Calculated properties

compound & symmetry & system & method & volume per atom [Å3/atom] & expt. \\
\hline
CaNb$_{2}$O$_{6}$Sr & P4/mmm & - & PBEsol & 12.8 & - \\
MnNb$_{2}$O$_{6}$ (manganese niobate) & P4$_{2}$/mnm & [110] axis strained uniaxially by -1.6% & CHGNet 0.3.0 (machine-learned potential) & 12.2 & unstrained MnNb2O6 (Pbcn): volume 11.73 Å³/atom (diffraction) \\
BaBi2HfO6 & R32 & - & PBE & 17.7 & - \\
Al$_{2}$AsGaP$_{2}$ & P3m1 & [11-20] axis strained uniaxially by +2% & PBE & 22.0 & - \\
polar orthorhombic zirconium dioxide & - & - & rigid-ion Morse (force field) & 11.4 & volume 11.28 Å³/atom (diffraction) \\
Sr2HfSnO6 & I4/m & +1% uniaxial strain along [110] & r2SCAN & 13.5 & - \\
Cs3BiCl6 & Fm-3m & - & PBEsol & 40.6 & Cs3BiCl6 (C2/c): volume 36.04 Å³/atom (diffraction) \\
MgCuCrO4 & Pnma & - & PBE+U & 11.1 & - \\
YbSnWO6 & P4mm & - & LDA+U & 13.0 & - \\
AgPtRu$_{2}$ & P3m1 & - & PET-MAD-S 1.6 (machine-learned potential) & 14.8 & - \\
Mg2TiSiO6 & R3 & -2.4% uniaxial strain along [11-20] & PBEsol & 9.2 & - \\
GeO$_{2}$Zn & Cmmm & - & r2SCAN & 15.0 & - \\
LaO$_{6}$Sc$_{2}$Y & R32 & - & PBEsol & 12.7 & - \\
HfO$_{5}$W & I4mm & under 5 GPa & PBE & 18.8 & - \\
HfS$_{6}$Zr$_{2}$ & Immm & - & PBE & 20.3 & - \\
Zn7S5Se2 & R3m & - & PBEsol & 20.1 & - \\